Computed values

## MgCN2 (magnesium cyanamide) (space group No. 166)
r2SCAN+rVV10 results
calculated minimum direct band gap: 5.14 eV

## K2AlCl4F (space group No. 123)
HSE06 hybrid DFT results
calculated minimum direct band gap: 6.46 eV

## V2O5 (vanadium(V) oxide) (space group No. 43)
HSE06 hybrid DFT results
calculated minimum direct band gap: 4.36 eV
experiment: V2O5 (Pmmn): smallest direct gap 2.3 eV (powder, diffuse reflectance)

## NH4NiF3 (space group No. 140)
r2SCAN meta-GGA results
calculated minimum direct band gap: 3.14 eV

## Ca3Ga2N4 (space group C2/c)
HSE06 hybrid DFT results
calculated minimum direct band gap: 3.18 eV

## KTaO3 (KTO) (space group No. 221)
r2SCAN meta-GGA results
calculated minimum direct band gap: 3.26 eV
experiment: smallest direct gap 4.35 eV (single crystal, spectroscopic ellipsometry)

## BaSnF6 (barium hexafluorostannate) (space group No. 194)
DFT (PBE) results
calculated minimum direct band gap: 5.54 eV

## KAgTe (space group P4/nmm)
HSE06 hybrid DFT results
calculated minimum direct band gap: 1.67 eV

## Cs2RbLuCl6 (space group No. 225)
HSE06 hybrid DFT results
calculated minimum direct band gap: 6.35 eV

## BaMgMo2O8 (space group C2/c)
HSE06 hybrid DFT results
calculated minimum direct band gap: 5.92 eV
calculated density: 3.93 g/cm3
signed distance to the hull of all other phases (positive above): 2 meV per atom

## CrSe (chromium(II) selenide) (space group No. 131)
HSE06 hybrid DFT results
calculated minimum direct band gap: 2.08 eV

## K4CrSe2Cl3 (space group No. 166)
r2SCAN+rVV10 results
calculated minimum direct band gap: 1.28 eV

## Tm(OH)2Cl (space group P21/m)
HSE06 hybrid DFT results
remark: 4f levels left out
calculated minimum direct band gap: 6.25 eV

## SrCdGeSe4 (space group No. 40)
HSE06 hybrid DFT results
calculated minimum direct band gap: 2.41 eV
experiment: band gap 1.9 eV (orthorhombic)

## CdPoO3 (space group No. 148)
HSE06 hybrid DFT results
calculated minimum direct band gap: 2.87 eV

## K2PdCl4 (potassium tetrachloropalladate) (space group No. 123)
HSE06 hybrid DFT results
calculated minimum direct band gap: 3.12 eV
experiment: optical gap 1.83 eV (single crystal, 8 K, optical absorption)